Calculated properties

Ag2CuAl (Pmm2) / SevenNet-l3i5 (machine-learned potential) (remark: without LO-TO splitting) / top optical phonon: 222 cm-1
ZrTaNb4N6 (P3m1) / PET-MAD-S 1.6 (machine-learned potential) (remark: without LO-TO splitting) / top optical phonon: 679 cm-1
ordered In0.5Ga0.5P0.5As0.5 (Pmm2), [010] axis strained uniaxially by +1.2% / PBE (remark: without LO-TO splitting) / top optical phonon: 303 cm-1
Sr3ZrTi2O9 (P-3m1) / rigid-ion Morse (force field) (remark: without LO-TO splitting) / top optical phonon: 899 cm-1
ordered AlAs0.5Sb0.5 (P3m1) / PBE (remark: without LO-TO splitting) / top optical phonon: 345 cm-1
tetragonal SrTiO3, +2% [001] uniaxial strain, lateral dimensions fixed / rigid-ion Morse (force field) (remark: doubtful; without LO-TO splitting) / top optical phonon: 833 cm-1; vs lab value: unstrained SrTiO3 (cubic perovskite, Pm-3m): highest zone-centre phonon = 546 cm⁻¹ (earlier experimental reports)
GaAl2B2As5 (Imm2), -3% [100] uniaxial strain, lateral dimensions fixed / r2SCAN (remark: without LO-TO splitting) / top optical phonon: 633 cm-1
MgCoO2 (Pmc21) / PET-OMat-S (machine-learned potential) (remark: not the ground state; without LO-TO splitting) / top optical phonon: 522 cm-1
ordered Na0.5Li0.5S (P63/mmc) / PBE (remark: without LO-TO splitting) / top optical phonon: 471 cm-1
MnFe2 (P-3m1), -3% biaxial strain in the (0001) plane / PET-OMat-S (machine-learned potential) (remark: without LO-TO splitting) / top optical phonon: 267 cm-1
PbSi3C3Sn (P3m1) / PET-OMAD-S (machine-learned potential) (remark: without LO-TO splitting) / top optical phonon: 833 cm-1
ordered K0.5Li0.5NbO3 (R32) / PBEsol (remark: without LO-TO splitting) / top optical phonon: 892 cm-1
TiTaCSi (R3m) / SevenNet-0 (machine-learned potential) (remark: without LO-TO splitting) / top optical phonon: 596 cm-1
Al4AsP3 (P-43m), +0.75% biaxial strain in the (111) plane / GFN1-xTB (tight binding) (remark: without LO-TO splitting) / top optical phonon: 376 cm-1
AlBN2 (P-4m2), -3.6% biaxial strain parallel to (001), zero out-of-plane strain / LDA (remark: without LO-TO splitting) / top optical phonon: 1025 cm-1
ordered PbSi1.5Ge2.5 (R3m) / PET-MAD-S 1.6 (machine-learned potential) (remark: without LO-TO splitting) / top optical phonon: 393 cm-1
wurtzite ZnO (P63mc), -2.4% biaxial strain in the (0001) plane, other dimensions held / Tersoff (force field) (remark: without LO-TO splitting) / top optical phonon: 708 cm-1; vs lab value: ZnO (P63mc): highest zone-centre phonon = 552 cm⁻¹ (the silent B1 mode, at 10 K, by inelastic neutron scattering, on a single crystal)
ordered LuGa0.5Al0.5O3 (C2/m) / MACE-MPA-0 (machine-learned potential) (remark: without LO-TO splitting) / top optical phonon: 725 cm-1
CrNbCSi (R3m) / PET-OMat-S (machine-learned potential) (remark: without LO-TO splitting) / top optical phonon: 640 cm-1
ZrTi2 (P6/mmm), +0.5% biaxial strain in the (0001) plane / EAM (force field) (remark: without LO-TO splitting) / top optical phonon: 267 cm-1
Ga3AsSb2 (I-4m2), [001] axis strained uniaxially by +1.2% / MACE-MPA-0+D3(BJ) (machine-learned potential) (remark: without LO-TO splitting) / top optical phonon: 234 cm-1
ordered Ba0.5Sr0.5TiO3 (Fm-3m), [111] axis strained uniaxially by -1.5% / rigid-ion Morse (force field) (remark: without LO-TO splitting) / top optical phonon: 825 cm-1
Ni3AuCu2Sn2 (Pm) / PET-OMat-S (machine-learned potential) (remark: without LO-TO splitting) / top optical phonon: 217 cm-1
Cu2Co3Ni3 (P-4m2) / SevenNet-l3i5 (machine-learned potential) (remark: without LO-TO splitting) / top optical phonon: 283 cm-1